{"formula": "Ge7Sn", "sg": "Cm", "xc": "MACE-MPA-0 (machine-learned potential)", "θ_D^el [K]": 302.2}
{"formula": "BiFeO3 (bismuth ferrite)", "sg": "R3m", "case": "under 16 GPa", "xc": "LDA+U", "DOS near E_F (about ±0.2 eV) [states/eV per atom]": 0.267, "spin polarization near the Fermi level [%]": -26.84, "maximum spin magnetic moment on a single atom [μ_B]": 3.993, "experiment": "BiFeO3 (rhombohedrally distorted perovskite, R3c) at ambient pressure: ordered moment 4.11 μB (single crystal, for Fe)"}
{"formula": "PtNi4", "sg": "C2/m", "case": "ISPIN = 1", "xc": "GGA-PBEsol", "volume per atom [A^3/atom]": 11.4}
{"formula": "Zr10NiSnSb4", "sg": "I422", "xc": "GGA-PBE", "a-axis length [Å]": 11.18, "cell length c [Å]": 5.540}
{"formula": "TiS", "sg": "P-6m2", "case": "-2% uniaxial strain along [0001]", "xc": "GGA-PBEsol", "⟨v_F⟩ [10⁵ m/s]": 2.287, "strain energy [meV/atom]": 5.655, "uniaxial stress (tension positive) [GPa]": -6.179}
{"formula": "InGa3Se3S", "sg": "P3m1", "xc": "HSE06@PBE", "calculated band gap [eV]": 1.40}
{"formula": "Rb4VS4", "sg": "P-43m", "xc": "GGA-PBE", "net spin moment [μB/atom]": 0.11}
{"formula": "RhPt2", "sg": "P-3m1", "case": "(0001) in-plane biaxial strain of +2.25%", "xc": "CHGNet 0.3.0 (machine-learned potential)", "volume per atom [A^3/atom]": 15.5}
{"formula": "C5Si3", "sg": "P3m1", "xc": "GFN1-xTB (tight binding)", "remark": "doubtful: it relaxed to a cell whose proportions differ from the given one's by over 8%", "volume per atom [A^3/atom]": 10.1}
{"formula": "C", "sg": "Fd-3m", "xc": "DFT-LDA", "volume per atom [A^3/atom]": 5.5, "experiment": "volume 5.67 Å³/atom (313 K, diffraction)"}
{"formula": "MnS2 (manganese disulfide)", "sg": "Pa-3", "xc": "GGA-PBEsol", "volume per atom [A^3/atom]": 13.4}
{"formula": "IrPt2NiSi4", "sg": "Pm", "case": "(010) in-plane biaxial strain of -0.5%", "xc": "GGA-PBEsol", "volume per atom [A^3/atom]": 13.9}
{"formula": "Cu2CdZn2O5", "sg": "R3m", "xc": "r²SCAN+rVV10", "calculated band gap [eV]": 0.00}
{"formula": "MgN2", "sg": "I4/mmm", "xc": "GGA-PBEsol", "lowest q = 0 optical phonon frequency ν_opt (minus sign if imaginary) [cm^-1]": 186.0}
{"formula": "Ni3B", "sg": "Pnma", "case": "-2.4% uniaxial strain along [010]", "xc": "SCAN", "DOS near E_F (about ±0.4 eV) [states/eV per atom]": 0.850}
{"formula": "InGa2P3", "sg": "I-4m2", "xc": "GGA-PBEsol", "remark": "doubtful", "mean electronic dielectric constant ε_∞": 10.99, "long-wavelength index of refraction (isotropic average)": 3.316}
{"formula": "Pt3Hg3Ga2", "sg": "Pmm2", "xc": "GGA-PBE", "remark": "doubtful: it includes the strain energy of another functional's geometry", "formation energy [eV per atom]": -0.06}
{"formula": "zinc-blende ZnS", "sg": "F-43m", "case": "+1.2% biaxial strain in the (001) plane", "xc": "DFT-LDA", "volume per atom [A^3/atom]": 18.7, "experiment": "unstrained ZnS (F-43m): volume 20.51 Å³/atom (diffraction)"}
{"formula": "ZrSnN2Cl2", "case": "sheet, +1% biaxial strain in its plane", "xc": "HSE06@PBE", "ionization potential (IP) [eV]": 7.83}
{"formula": "ZrSnSe4", "case": "two-dimensional (2D) nanosheet, +3% in-plane biaxial strain", "xc": "r²SCAN", "ionization potential (IP) [eV]": 6.43}
{"formula": "Ba3La2Bi3", "sg": "P-4m2", "xc": "GGA-PBEsol", "DOS near E_F (about ±0.2 eV) [states/eV per atom]": 1.228}
{"formula": "GaAl2N2As", "sg": "P3m1", "xc": "GGA-PBEsol", "DOS near E_F (about ±0.2 eV) [states/eV per atom]": 0.179, "Voigt–Reuss–Hill shear modulus [GPa]": 45.43, "Hill-averaged Young's modulus [GPa]": 121.3, "elastic stiffness constant C11 [GPa]": 200.7, "elastic stiffness constant C12 [GPa]": 55.76, "elastic stiffness constant C13 [GPa]": 88.12}
{"formula": "Mg3ZnO4", "sg": "P-6m2", "xc": "HSE06@PBE", "calculated band gap [eV]": 4.18}
{"formula": "beta-zinc pyrophosphate", "xc": "HSE", "calculated band gap [eV]": 5.53}